Within r2SCAN+D3(BJ)-ATM, a sheet of USeO5 in P21/m (1 layer) is found to have an E_vac − E_VBM of 7.58 eV.
A sheet of AsP was studied in r2SCAN+D3(BJ)-ATM, where its E_vac − E_VBM equals 6.02 eV.
A free-standing 2D crystal of orthorhombic CuGeO3 (1L) was studied in LDA+U (remark: not the ground state), where its E_vac − E_VBM equals 7.14 eV.
a (10-10)-oriented RbAgF2 surface in R-3m (film thickness 5.9 Å) was studied in r²SCAN, where its E_vac − E_VBM equals 5.11 eV.
a (100)-oriented inverse perovskite Ba3GeO surface in Pnma (film thickness 7.5 Å) was studied in PBEsol, where its E_vac − E_VBM equals 1.85 eV.
Within r²SCAN, a (110)-oriented Sr3BeN2O surface in P4/mmm (film thickness 5.3 Å) is found to have an E_vac − E_VBM of 2.74 eV.
A free-standing 2D crystal of WSSe in Pnnm (1L) was studied in rev-vdW-DF2, where its E_vac − E_VBM equals 5.56 eV.
Within optB88-vdW, a (100)-oriented ordered In0.4Ga0.6P surface in I-4m2 (film thickness 5.9 Å) is found to have an E_vac − E_VBM of 5.43 eV.
The (001) surface of Sr2ZnO3 in C2/c (17.7 Å film) was studied in optB88-vdW, where its E_vac − E_VBM equals 4.71 eV.
a (100)-oriented ordered Mg0.8Zn0.2Se surface in I-4m2 (film thickness 4.1 Å) was studied in HSE06, where its E_vac − E_VBM equals 6.89 eV.
The (11-20) surface of CaHgO2 in P63/mmc (7.1 Å film) was studied in LDA, where its E_vac − E_VBM equals 5.13 eV.
Within r2SCAN+rVV10, a (11-20)-oriented GaAl3N2P2 surface in P3m1 (film thickness 3.5 Å) is found to have an E_vac − E_VBM of 6.05 eV.
Within LDA, a (110)-oriented AuAlS2 surface in P2/c (film thickness 12.6 Å) is found to have an E_vac − E_VBM of 6.00 eV.
a (010)-oriented InAl2P2As surface in Cm (film thickness 6.0 Å) was studied in HSE06, where its E_vac − E_VBM equals 5.90 eV.
The (11-20) surface of delafossite ScAgO2 in R-3m (9.6 Å film) was studied in PBEsol, where its E_vac − E_VBM equals 4.81 eV.
Within sX-LDA, the (010) surface of Ga2SSeTe in Cc (6.9 Å film) is found to have an E_vac − E_VBM of 6.00 eV.
The (010) surface of Rb2CaSn2Se4 in C2/m (8.3 Å film) was studied in PBEsol, where its E_vac − E_VBM equals 4.34 eV.
Within HSE06, the (100) surface of Hg5S2Se2Te in I-4m2 (6.5 Å film) is found to have an E_vac − E_VBM of 5.59 eV.
Within r2SCAN+rVV10, a (100)-oriented ZrS2 surface in P21/m (film thickness 4.8 Å) is found to have an E_vac − E_VBM of 6.22 eV. In experiments on ZrS2 (P-3m1), the ionisation energy is 6.9 eV (single crystal, (001) face, photoemission threshold).
A free-standing 2D crystal of WSTe in Pmma (2 layers thick) was studied in r²SCAN, where its E_vac − E_VBM equals 5.04 eV.
Within HSE06, a (11-20)-oriented SmTlSe2 surface in R-3m (film thickness 4.2 Å) is found to have an E_vac − E_VBM of 5.19 eV.
A sheet of Ge8Se3STe4 was studied in rMS-RPBEl (remark: doubtful), where its E_vac − E_VBM equals 4.00 eV.
Within PBEsol, the (100) surface of RbLiWO4 in I-4 (8.6 Å film) is found to have an E_vac − E_VBM of 7.03 eV.
Within PBEsol, the (100) surface of InGaTe3 in C2 (12.8 Å film) is found to have an E_vac − E_VBM of 4.53 eV.
Within r²SCAN, a (0001)-oriented V3Se4 surface in P63/m (film thickness 8.3 Å) is found to have an E_vac − E_VBM of 4.79 eV.
Within HSE06, a (11-20)-oriented CaMg2PBi surface in P3m1 (film thickness 4.5 Å) is found to have an E_vac − E_VBM of 4.73 eV.
Within HISS, a (11-20)-oriented RbK3Na2As2 surface in P3m1 (film thickness 13.3 Å) is found to have an E_vac − E_VBM of 2.94 eV.
a (100)-oriented Sc3AuO6 surface in P-1 (film thickness 12.7 Å) was studied in r²SCAN, where its E_vac − E_VBM equals 5.86 eV.
The (001) surface of BaTeS3 in Pnma (11.0 Å film) was studied in r²SCAN, where its E_vac − E_VBM equals 5.07 eV.
Within HSE12, the (11-20) surface of CsAuF6 in R-3m (4.0 Å film) is found to have an E_vac − E_VBM of 10.74 eV.
Within r²SCAN, the (110) surface of SrH4N2 in I41/amd (7.7 Å film) is found to have an E_vac − E_VBM of 4.49 eV.
The (11-20) surface of Ga3AlAs3Sb in R3m (4.1 Å film) was studied in r²SCAN, where its E_vac − E_VBM equals 5.46 eV.